DFT results

ZrGa2 (space group Cmmm), compare: structure by RPBE => V_RPBE 18.50 A^3/atom, formation energy computed using the RPBE functional -0.543 eV atom⁻¹; vs measured: volume = 17.69 Å³/atom (diffraction)